Relaxed structures from a DFT study of Rh on Hf's site in HfO2 (P42/nmc)

They can include metastable forms and reference structures, such as a clean host or a free molecule. Learned potentials proposed many of the starting structures, and made any amorphous part.

A periodic cell (19 Hf, 40 O and 1 Rh atoms, charge +2, net moment 3 μB), relaxed in DD-RSH-CAM with forces of up to 0.13 eV/Å left:
60
Lattice="3.5764 7.1528 -5.2019 3.5764 7.1528 5.2019 7.1528 -3.5764 -5.2019" pbc="T T T"
O 9.886 2.913 -8.154
O 9.954 6.032 -7.953
O 7.925 4.456 -7.607
Hf 9.713 4.372 -6.598
Hf 6.186 4.523 -6.503
Hf 9.881 7.904 -6.304
O 5.959 2.67 -5.564
O 10.115 2.675 -5.555
O 13.222 9.871 -5.576
O 6.306 6.303 -5.461
O 9.929 6.045 -5.316
O 8.053 1.019 -5.072
O 8.038 4.316 -5.091
O 4.417 4.638 -5.073
O 11.605 7.972 -4.944
O 8.193 7.979 -4.761
Hf 8.037 -0.735 -3.96
Hf 4.434 2.86 -4.015
Hf 8.074 6.078 -3.997
Hf 11.625 9.841 -4.04
Hf 4.578 6.269 -3.874
Hf 7.973 9.81 -3.899
Hf 8.058 2.675 -3.798
Hf 11.576 6.3 -3.736
O 9.895 2.494 -2.981
O 6.215 2.872 -2.994
O 6.367 6.022 -2.954
O 6.194 10.119 -2.981
O 9.803 9.609 -2.943
O 2.75 2.637 -2.831
O 9.701 6.516 -2.756
O 4.426 4.535 -2.467
O 8.12 11.57 -2.47
O 7.909 0.96 -2.404
O 8.207 4.397 -2.422
O 11.761 8.058 -2.392
O 4.583 0.692 -2.184
O 7.678 8.178 -1.969
O 4.825 7.977 -1.923
Hf 2.686 0.892 -1.408
Hf 6.302 4.425 -1.445
Hf 9.988 8.133 -1.385
Hf 6.244 11.672 -1.448
Hf 2.778 4.401 -1.296
Hf 9.79 4.61 -1.096
Rh 6.186 8.05 -0.715
O 6.421 2.647 -0.368
O 2.658 2.618 -0.266
O 6.141 6.15 -0.321
O 6.339 9.946 -0.318
O 9.732 6.464 -0.111
O 4.522 4.297 0.119
O 8.034 4.558 0.239
O 0.762 0.945 0.463
O 4.833 8.044 0.596
O 7.627 8.04 0.557
Hf 4.513 6.047 1.193
Hf 8.094 6.241 1.455
O 6.197 6.316 2.377
O 4.361 8.29 3.05

A periodic cell (19 Hf, 40 O and 1 Rh atoms, charge +5, net moment 4 μB), relaxed in DD-RSH-CAM with forces of up to 0.22 eV/Å left:
60
Lattice="3.5764 7.1528 -5.2019 3.5764 7.1528 5.2019 7.1528 -3.5764 -5.2019" pbc="T T T"
O 9.905 2.835 -7.961
O 9.9 6.062 -7.95
O 7.955 4.454 -7.65
Hf 9.586 4.503 -6.449
O 6.004 6.204 -5.62
O 6.257 2.804 -5.439
O 13.508 9.987 -5.389
O 9.837 2.729 -5.309
O 9.861 6.296 -5.286
O 8.034 4.575 -5.053
O 7.915 8.035 -5.052
O 7.99 1.039 -4.99
O 11.9 7.987 -4.907
O 4.669 8.083 -4.623
Hf 7.944 2.823 -3.993
Hf 4.406 6.033 -4.027
Hf 8.045 9.794 -3.966
Hf 8 -0.664 -3.936
Hf 4.542 2.547 -3.917
Hf 8.058 6.346 -3.912
Hf 11.632 9.86 -3.854
Hf 11.55 6.349 -3.709
O 6.122 6.709 -3.075
O 2.72 2.545 -2.973
O 6.17 9.491 -2.988
O 9.821 9.838 -2.856
O 6.262 2.637 -2.755
O 9.632 2.71 -2.71
O 9.783 6.299 -2.726
O 4.528 4.52 -2.467
O 7.863 4.638 -2.49
O 8.138 8.087 -2.452
O 7.855 11.578 -2.486
O 4.474 0.729 -2.364
O 11.701 8.065 -2.358
O 8.034 0.744 -2.335
Rh 6.356 8.046 -1.727
Hf 9.7 11.618 -1.465
Hf 9.633 4.537 -1.409
Hf 6.234 0.78 -1.316
Hf 2.685 0.947 -1.337
Hf 6.228 4.254 -1.26
Hf 2.78 4.603 -1.31
Hf 9.886 8.076 -1.225
Hf 6.178 11.796 -1.245
O 4.524 8.049 -1.027
O 6.615 6.532 -0.61
O 6.586 9.447 -0.534
O 2.714 2.81 -0.321
O 6.294 2.523 -0.19
O 10.091 6.098 -0.199
O 7.945 4.474 0.131
O 4.647 4.582 0.149
O 7.818 11.448 0.137
O 8.528 7.941 0.37
O 4.606 8.058 0.375
Hf 4.274 6.2 1.45
Hf 8.091 6.213 1.351
O 6.189 6.174 2.122
O 4.38 8.013 2.902

A periodic cell (19 Hf, 40 O and 1 Rh atoms, charge +6, net moment 1 μB), relaxed in DD-RSH-CAM with forces of up to 0.16 eV/Å left:
60
Lattice="3.5764 7.1528 -5.2019 3.5764 7.1528 5.2019 7.1528 -3.5764 -5.2019" pbc="T T T"
O 9.95 2.846 -7.973
O 9.943 5.972 -7.951
O 7.958 4.419 -7.64
Hf 9.623 4.409 -6.449
O 6.214 6.143 -5.459
O 6.158 2.691 -5.406
O 13.345 9.979 -5.359
O 9.861 2.642 -5.313
O 9.811 6.189 -5.296
O 8.028 4.388 -5.076
O 8.005 0.942 -5.046
O 11.788 7.942 -4.988
O 7.936 8.002 -4.927
Hf 8.074 9.873 -4.091
Hf 7.941 -0.811 -4.023
Hf 4.485 6.221 -4.045
Hf 7.957 6.155 -4.05
Hf 7.97 2.668 -3.926
Hf 4.475 2.781 -3.922
Hf 11.641 9.852 -3.902
Hf 11.479 6.314 -3.724
O 6.116 9.401 -3.074
O 2.696 2.542 -3.002
O 9.817 9.854 -2.861
O 6.215 2.596 -2.779
O 6.223 6.599 -2.796
O 9.691 2.693 -2.709
O 9.67 6.432 -2.727
O 4.535 4.474 -2.548
O 7.94 4.525 -2.51
O 7.812 11.492 -2.533
O 8.025 0.765 -2.435
O 11.723 8.075 -2.413
O 4.482 0.597 -2.279
O 8.159 8.356 -2.336
Rh 6.426 8.211 -1.689
Hf 6.265 4.198 -1.355
Hf 2.815 4.593 -1.371
Hf 9.658 11.544 -1.447
Hf 6.26 0.715 -1.295
Hf 2.663 0.911 -1.27
Hf 9.676 4.562 -1.338
Hf 6.136 11.828 -1.274
Hf 10.001 8.048 -1.249
O 4.591 7.996 -1.037
O 6.566 9.713 -0.573
O 2.842 2.819 -0.366
O 6.263 2.504 -0.226
O 9.882 6.225 -0.182
O 7.094 7.232 -0.131
O 7.829 4.508 0.141
O 4.744 4.635 0.079
O 7.882 11.623 0.082
O 1.047 0.914 0.328
O 8.221 7.978 0.293
O 4.592 8.034 0.368
Hf 4.29 6.189 1.437
Hf 8.044 6.131 1.486
O 6.128 6.119 2.302
O 4.341 8.091 2.848

A periodic cell (19 Hf, 40 O and 1 Rh atoms, charge +6, net moment 3 μB), relaxed in DD-RSH-CAM with forces of up to 0.21 eV/Å left:
60
Lattice="3.5764 7.1528 -5.2019 3.5764 7.1528 5.2019 7.1528 -3.5764 -5.2019" pbc="T T T"
O 9.949 2.846 -7.972
O 9.944 5.982 -7.949
O 7.969 4.437 -7.638
Hf 9.625 4.405 -6.448
O 6.22 6.148 -5.454
O 6.156 2.696 -5.409
O 13.351 9.977 -5.366
O 9.863 2.638 -5.314
O 9.808 6.185 -5.293
O 7.999 0.943 -5.057
O 8.028 4.382 -5.078
O 11.794 7.933 -4.996
O 7.937 7.998 -4.896
Hf 8.09 9.865 -4.069
Hf 7.933 -0.81 -4.031
Hf 7.957 6.146 -4.046
Hf 4.472 6.222 -4.049
Hf 7.977 2.662 -3.927
Hf 4.474 2.779 -3.929
Hf 11.644 9.856 -3.904
Hf 11.472 6.318 -3.72
O 6.092 9.366 -3.077
O 2.692 2.556 -3.016
O 9.852 9.88 -2.881
O 6.22 2.592 -2.785
O 6.208 6.566 -2.785
O 9.699 2.691 -2.711
O 9.654 6.455 -2.728
O 4.532 4.466 -2.551
O 7.945 4.521 -2.508
O 7.814 11.488 -2.537
O 8.034 0.764 -2.445
O 11.718 8.077 -2.419
O 4.481 0.608 -2.272
O 8.123 8.418 -2.29
Rh 6.415 8.166 -1.706
Hf 6.262 4.19 -1.355
Hf 2.811 4.584 -1.374
Hf 9.666 11.548 -1.448
Hf 6.269 0.708 -1.299
Hf 2.663 0.906 -1.261
Hf 9.678 4.562 -1.334
Hf 9.983 8.056 -1.256
Hf 6.14 11.823 -1.275
O 4.586 8.009 -1.034
O 6.599 9.713 -0.588
O 2.847 2.816 -0.361
O 6.269 2.495 -0.23
O 9.876 6.229 -0.182
O 7.085 7.224 -0.122
O 7.83 4.509 0.14
O 4.754 4.634 0.082
O 7.892 11.635 0.078
O 1.042 0.912 0.325
O 8.213 7.974 0.291
O 4.596 8.036 0.371
Hf 4.296 6.186 1.429
Hf 8.046 6.132 1.49
O 6.128 6.13 2.311
O 4.34 8.105 2.85

A periodic cell (20 Hf and 40 O atoms), relaxed in HSE06 with forces of up to 0.11 eV/Å left:
60
Lattice="3.5764 7.1528 -5.2019 3.5764 7.1528 5.2019 7.1528 -3.5764 -5.2019" pbc="T T T"
O 9.841 2.701 -8.066
O 8.048 4.471 -7.518
Hf 6.267 4.482 -6.489
Hf 9.848 4.478 -6.496
O 6.251 2.698 -5.462
O 9.861 2.676 -5.466
O 6.27 6.256 -5.455
O 9.838 6.27 -5.462
O 13.405 9.853 -5.467
O 8.029 0.908 -4.917
O 4.45 4.485 -4.912
O 8.071 4.47 -4.92
O 11.652 8.049 -4.916
O 8.035 8.057 -4.919
Hf 8.06 -0.886 -3.893
Hf 4.479 2.688 -3.901
Hf 8.05 2.692 -3.88
Hf 4.482 6.272 -3.88
Hf 8.056 6.265 -3.897
Hf 11.634 6.269 -3.882
Hf 8.061 9.836 -3.875
Hf 11.636 9.845 -3.899
O 6.272 -0.931 -2.864
O 2.698 2.65 -2.857
O 6.26 2.685 -2.857
O 9.844 2.653 -2.865
O 6.273 6.235 -2.86
O 9.839 6.273 -2.863
O 6.265 9.844 -2.857
O 9.854 9.81 -2.861
O 4.487 0.864 -2.316
O 8.047 0.885 -2.314
O 4.477 4.469 -2.318
O 8.061 4.458 -2.317
O 4.492 8.032 -2.316
O 8.049 8.049 -2.319
O 11.645 8.029 -2.315
O 8.063 11.606 -2.312
Hf 2.687 0.9 -1.288
Hf 6.264 0.897 -1.288
Hf 2.695 4.474 -1.292
Hf 6.269 4.48 -1.28
Hf 9.841 4.483 -1.289
Hf 6.268 8.056 -1.285
Hf 9.849 8.057 -1.29
Hf 6.267 11.633 -1.287
O 2.679 2.698 -0.258
O 6.276 2.677 -0.257
O 6.258 6.274 -0.259
O 9.844 6.261 -0.262
O 6.272 9.835 -0.256
O 0.916 0.897 0.28
O 4.501 4.468 0.284
O 8.03 4.484 0.286
O 4.463 8.058 0.286
O 8.067 8.051 0.281
Hf 4.476 6.265 1.305
Hf 8.054 6.272 1.324
O 6.26 6.263 2.346
O 4.469 8.043 2.883

A periodic cell (20 Hf and 40 O atoms), relaxed in DD-RSH-CAM with forces of up to 0.10 eV/Å left:
60
Lattice="3.5764 7.1528 -5.2019 3.5764 7.1528 5.2019 7.1528 -3.5764 -5.2019" pbc="T T T"
O 9.772 2.967 -8.27
O 7.919 4.51 -7.584
Hf 9.735 4.397 -6.673
Hf 6.208 4.432 -6.439
Hf 9.896 7.928 -6.25
O 10.096 2.736 -5.552
O 5.929 6.245 -5.585
O 13.613 9.885 -5.629
O 6.309 2.629 -5.411
O 10.1 6.058 -5.316
O 7.916 7.784 -5.119
O 11.837 8.252 -5.105
O 8.199 0.907 -4.976
O 4.349 4.337 -4.978
O 8.066 4.5 -4.987
Hf 4.443 6.231 -4.022
Hf 8.15 9.554 -4.02
Hf 4.411 2.653 -3.851
Hf 7.976 2.726 -3.894
Hf 11.593 6.633 -3.885
Hf 11.455 9.899 -3.89
Hf 8.075 -0.842 -3.79
Hf 8.333 6.222 -3.771
O 9.749 2.378 -3.01
O 6.343 6.2 -2.967
O 6.212 2.929 -2.9
O 6.369 9.846 -2.839
O 6.228 -0.979 -2.733
O 2.647 2.669 -2.74
O 9.757 9.949 -2.738
O 10.005 6.177 -2.532
O 7.925 0.823 -2.363
O 4.597 0.946 -2.375
O 8.144 4.463 -2.352
O 4.376 4.618 -2.392
O 8.099 7.984 -2.406
O 11.731 8.212 -2.38
O 8.104 11.76 -2.338
O 4.509 8.111 -2.205
Hf 2.785 0.819 -1.374
Hf 6.212 4.564 -1.437
Hf 6.333 8.087 -1.359
Hf 9.915 8.091 -1.387
Hf 6.243 11.663 -1.392
Hf 2.754 4.365 -1.154
Hf 9.782 4.629 -1.05
O 6.234 2.692 -0.27
O 5.955 6.346 -0.345
O 2.743 2.557 -0.206
O 5.975 9.738 -0.222
O 9.815 6.45 -0.061
O 4.467 4.298 0.212
O 8.011 4.575 0.219
O 7.913 8.093 0.218
O 0.773 1.005 0.333
Hf 4.462 5.999 1.323
Hf 8.112 6.353 1.363
O 4.36 8.078 1.533
O 6.313 6.405 2.262
O 4.389 7.821 2.931

A periodic cell (19 Hf, 40 O and 1 Rh atoms, charge +7, net moment 4 μB), relaxed in HSE06 with forces of up to 0.26 eV/Å left:
60
Lattice="3.5764 7.1528 -5.2019 3.5764 7.1528 5.2019 7.1528 -3.5764 -5.2019" pbc="T T T"
O 9.777 2.755 -7.922
O 9.996 6.06 -7.805
O 7.967 4.464 -7.656
Hf 6.234 4.303 -6.547
Hf 9.721 4.412 -6.515
Hf 9.996 7.889 -6.403
O 6.035 6.219 -5.602
O 10.26 2.79 -5.399
O 13.26 9.948 -5.372
O 6.283 2.707 -5.279
O 6.216 -0.66 -5.156
O 10.02 6.148 -5.188
O 8.144 4.424 -5.113
O 8.079 7.901 -5.115
O 11.806 7.992 -5.062
O 8.256 1.036 -5.044
O 6.262 6.08 -4.199
Hf 8.116 -0.725 -3.968
Hf 4.196 6.183 -4.004
Hf 8.359 6.141 -3.883
Hf 8.001 9.669 -3.947
Hf 11.569 9.842 -3.885
Hf 4.636 2.749 -3.811
Hf 8.062 2.722 -3.846
Hf 4.629 -0.893 -3.696
Hf 11.666 6.519 -3.674
O 9.83 2.624 -2.774
O 2.805 2.677 -2.764
O 6.353 2.769 -2.7
O 9.725 9.741 -2.722
O 6.312 9.779 -2.554
O 4.71 0.885 -2.497
O 8.024 0.875 -2.484
O 4.586 4.621 -2.451
O 9.931 6.355 -2.536
O 7.896 7.79 -2.497
O 8.03 4.644 -2.401
O 11.672 8.159 -2.398
O 8.077 11.64 -2.438
O 4.823 7.588 -2.295
Hf 2.953 0.96 -1.408
Hf 6.235 11.805 -1.401
Hf 2.788 4.567 -1.255
Rh 6.365 8.138 -1.329
Hf 9.745 8.113 -1.286
Hf 6.279 4.268 -1.247
Hf 9.709 4.683 -1.051
O 6.066 6.43 -0.58
O 5.374 9.002 -0.176
O 6.361 2.531 -0.114
O 2.7 2.631 -0.113
O 7.883 8.297 -0.012
O 7.689 11.446 0.141
O 4.593 4.311 0.163
O 7.893 4.639 0.205
O 0.638 0.973 0.511
Hf 4.486 6.012 1.377
O 4.338 8.055 1.804
O 6.319 6.417 2.298
O 4.466 8.03 3.219
